{"formula": "HoInSe₂", "sg": "R-3m", "xc": "DFT-PBEsol", "remark": "doubtful", "density of states within about 0.2 eV of the Fermi level [states/eV per atom]": 1.773}
{"formula": "ZnBiP", "sg": "P3m1", "xc": "TM", "density of states within about 0.2 eV of the Fermi level [states/eV per atom]": 0.368, "mean Fermi velocity [10⁵ m/s]": 8.224}
{"formula": "V₃PdN", "sg": "Pm-3m", "xc": "DFT-r2SCAN", "density of states within about 0.2 eV of the Fermi level [states/eV per atom]": 0.912, "shear modulus (Hill average) [GPa]": 98.56, "Young's modulus (Hill average) [GPa]": 261.0, "elastic constant C11 [GPa]": 391.8, "elastic constant C12 [GPa]": 175.1, "elastic constant C44 [GPa]": 92.53}
{"formula": "Cu3HgTe4", "sg": "P-43m", "xc": "DFT-r2SCAN", "density of states within about 0.2 eV of the Fermi level [states/eV per atom]": 0.582}
{"formula": "ZnSiN₂", "sg": "P-6m2", "xc": "r2SCAN+rVV10", "density of states within about 0.2 eV of the Fermi level [states/eV per atom]": 0.256, "mean Fermi velocity [10⁵ m/s]": 5.239}
{"formula": "V3CrN4", "sg": "R-3m", "xc": "PBEsol+SOC", "remark": "doubtful", "density of states within about 0.2 eV of the Fermi level [states/eV per atom]": 0.755, "largest spin moment on one atom [μB]": 2.057}
{"formula": "Li2RhGa", "sg": "F-43m", "case": "+1.2% biaxial strain in the (001) plane", "xc": "N12", "density of states within about 0.2 eV of the Fermi level [states/eV per atom]": 0.339, "mean Fermi velocity [10⁵ m/s]": 7.600, "energy relative to the unstrained cell [meV/atom]": 1.065, "mean in-plane stress, positive in tension [GPa]": 1.219}
{"formula": "W₂RuAg", "sg": "P4/mmm", "xc": "r2SCAN-L", "density of states within about 0.2 eV of the Fermi level [states/eV per atom]": 0.607, "mean Fermi velocity [10⁵ m/s]": 4.582}
{"formula": "MnP-type WP", "sg": "Pnma", "xc": "DFT-PBEsol", "density of states within about 0.2 eV of the Fermi level [states/eV per atom]": 0.402, "shear modulus (Hill average) [GPa]": 132.2, "Young's modulus (Hill average) [GPa]": 335.9, "Poisson's ratio (Hill average)": 0.270, "longitudinal speed of sound in a polycrystal [km/s]": 5.796, "transverse speed of sound in a polycrystal [km/s]": 3.253}
{"formula": "Hf₅FeZn₄", "sg": "P4/mmm", "xc": "DFT-HSE06", "density of states within about 0.2 eV of the Fermi level [states/eV per atom]": 0.272, "spin polarisation near the Fermi level [%]": 5.29, "largest spin moment on one atom [μB]": 1.913}
{"formula": "Ni2In-type MnNiSi", "case": "external pressure of 1.5 GPa", "xc": "DFT-r2SCAN", "density of states within about 0.2 eV of the Fermi level [states/eV per atom]": 0.589, "spin polarisation near the Fermi level [%]": -53.84, "largest spin moment on one atom [μB]": 3.527}
{"formula": "Co₂B", "sg": "I4/mcm", "observed": "ordered moment 0.76 μB (tetragonal I4/mcm, for Co, magnetization)", "xc": "DFT-r2SCAN", "density of states within about 0.2 eV of the Fermi level [states/eV per atom]": 0.557, "spin polarisation near the Fermi level [%]": -63.97, "largest spin moment on one atom [μB]": 1.452}
{"formula": "W2Mo3", "sg": "C2/m", "xc": "DFT-r2SCAN", "density of states within about 0.2 eV of the Fermi level [states/eV per atom]": 0.483}
{"formula": "Mo₂IrO₆", "sg": "P-3m1", "case": "external pressure of 7.5 GPa", "xc": "SCAN", "remark": "not the ground state", "density of states within about 0.2 eV of the Fermi level [states/eV per atom]": 0.181, "spin polarisation near the Fermi level [%]": -20.26, "largest spin moment on one atom [μB]": 1.760}
{"formula": "Ba₂Cu₆In", "sg": "P-3m1", "case": "cell parameters taken from Ba₂Ag₆In", "xc": "HISS", "density of states within about 0.2 eV of the Fermi level [states/eV per atom]": 0.428}
{"formula": "YRh₂P₂", "sg": "P4/nmm", "xc": "DFT (LDA)", "density of states within about 0.2 eV of the Fermi level [states/eV per atom]": 0.462}